Simulation summary

## Ta₂MgN₄ (Cmcm, No. 63), (001) surface plane
r2SCAN meta-GGA results
valence band maximum below the vacuum level: 5.42 eV

## alpha-NbO₂ (I4₁/a, No. 88), H interstitial (Hᵢ)
r2SCAN meta-GGA results
H binding energy (one added atom): -0.89 eV
partial atomic volume of a single added H atom: 3.6 Å³
total magnetic moment of the cell with one extra H atom relative to the pristine cell: 1 Bohr magnetons

## CaPd2Sb (Pnma)
r2SCAN meta-GGA results
calculated band gap Eg: 0.00 eV

## CdNa₄P₂ (R-3m, No. 166)
r2SCAN meta-GGA results
net magnetization: 0.00 μ_B/atom

## GeNb₂O₆ (C2/c, No. 15), Na at the Ge position (Na_{Ge})
r2SCAN, against HSE06's band edges results
donor ionization energy ΔED from the conduction band edge: 1.94 eV
EA − EV: 0.79 eV
depth of the deepest CTL from the closest band edge: 0.79 eV
defect emission peak energy: 1.18 eV
classical energy barrier to non-radiative capture at the defect: 0.41 eV

## GaSiO₃ (P2₁, No. 4)
r2SCAN+rVV10 results
crystal density: 3.54 g/cm3
E_hull (compound itself excluded from the hull): 116 meV atom⁻¹
cohesion energy: 5.71 eV atom⁻¹

## KNdGeS4 (P21)
HSE06 hybrid DFT results
remark: 4f levels left out
calculated Eg^dir: 3.50 eV

## Hf5ZrN5 (C2/m), (20-1) surface
r2SCAN meta-GGA results
E_surf: 1.72 J m-2

## V₂Mg₃O₈ (Cmce, No. 64)
a search for hops corrected in HSE06 (with a learned potential, which alone relaxed some or all structures) results
HSE06 3D percolation barrier for interstitial H migration: 1.051 eV

## ZrNiO₃ (R-3, No. 148)
r2SCAN+U results
maximum local magnetic moment: 1.71 Bohr magnetons
spontaneous magnetization: 0.00 T
energy by which FM order is favored over the best competing order: -2 meV per magnetic atom

## Nb₂SbO₆F (Imma, No. 74)
r2SCAN+rVV10 results
crystal density: 5.01 g/cm3
E_hull (compound itself excluded from the hull): 180 meV atom⁻¹
cohesion energy: 5.88 eV atom⁻¹

## V₂Ti₃O₉ (C2/c, No. 15)
HSE06 hybrid DFT results
calculated band gap Eg: 2.35 eV

## Al₃CuP₂Se₂ (P-4m2, No. 115)
r2SCAN meta-GGA results
crystal density: 3.60 g/cm3
E_hull (compound itself excluded from the hull): 6 meV atom⁻¹
cohesion energy: 4.06 eV atom⁻¹

## Na₂Si₂O₅ (Pbcn, No. 60)
r2SCAN meta-GGA results
net magnetization: 0.00 μ_B/atom

## SnCaSr (Pnma, No. 62)
r2SCAN meta-GGA results
volume per atom: 35.0 Å³ per atom
measured: volume = 35.12 Å³/atom (diffraction)

## InSc₂Se (P6₃/mmc, No. 194), (10-10) surface plane
RPBE results
remark: on (10−10), N next to Sc, H to In and Sc
DFT-RPBE energy of side-by-side NH₃ dissociation products: -0.95 eV

## NaTl-type InNa, (210) surface plane
r2SCAN meta-GGA results
remark: perhaps lowered by a distortion
E_surf: 0.50 J m-2

## zinc blende AlP (F-43m, No. 216), (110) surface plane
band alignment (HSE06, as a correction to r2SCAN+rVV10) results
HER driving force of conduction-band electrons at pH 7 from HSE06: 0.06 eV
HSE06 driving force for water oxidation at pH 7: 0.93 eV
HSE06 limiting driving force for water splitting at pH 7 on the most stable surface: 0.06 eV

## Hf₂Te₃ (R-3, No. 148), (2-1-16) surface plane
r2SCAN+rVV10 results
vacuum work function: 3.94 eV

## In₆Cu₆Sm (Immm, No. 71), (100) surface plane
r2SCAN meta-GGA results
vacuum work function: 4.20 eV

## ZrHf₅C₄ (C2/m, No. 12), (100) surface plane
r2SCAN meta-GGA results
vacuum work function: 3.24 eV

## MgZn4Se5 (I-4)
HSE06 hybrid DFT results
calculated Eg^dir: 2.65 eV

## Rh₄FeSi₂ (Pnma, No. 62)
r2SCAN meta-GGA results
crystal density: 9.49 g/cm3
E_hull (compound itself excluded from the hull): 99 meV atom⁻¹
cohesion energy: 5.69 eV atom⁻¹
DOS at EF: 0.52 per eV per atom

## CoAs2O6 (P-31m)
r2SCANh results
E_f: -1.39 eV atom⁻¹

## Al₆Ga₂Co (P-62m, No. 189), H interstitial (Hᵢ)
r2SCAN meta-GGA results
H binding energy (one added atom): -0.17 eV
partial atomic volume of a single added H atom: 2.7 Å³
total magnetic moment of the cell with one extra H atom relative to the pristine cell: 0.00 Bohr magnetons

## Sn₃BaO₄ (R-3m, No. 166)
HSE06 hybrid DFT results
calculated Eg^dir: 1.94 eV

## TaHf₄N₄ (I4/m, No. 87), dilute solid solution of manganese
r2SCAN meta-GGA results
solution energy of Mn relative to its pure element: 1.20 eV
Mn dissolution enthalpy under solute-saturated conditions: 1.47 eV
relaxation volume of the Mn solute: -0.5 Å³

## Ag2CdGeS4 (Pna21)
HSE06 hybrid DFT results
net magnetization: 0.00 μ_B/atom

## TiGe2O6 (C2/c), (110) surface
the study of adsorption in HSE06+D4 (starting from r2SCAN's structures) results
energy of adsorption of CO from the D4-corrected HSE06 hybrid functional: -0.26 eV

## Zr₈CO₃ (C2/m, No. 12), Cl interstitial (Clᵢ)
r2SCAN meta-GGA results
remark: with one O atom pushed out of its site
partial atomic volume of a single added Cl atom: 17.9 Å³

## TlBiF4 (P21/m)
r2SCAN+rVV10 results
E_f: -2.43 eV atom⁻¹

## GeS₂ (R-3m, No. 166), spin polarization neglected
HSE06+D3 results
E_f: -0.30 eV atom⁻¹
measured: GeS2 (phase not stated): formation enthalpy = -125.4 kJ/mol (298 K)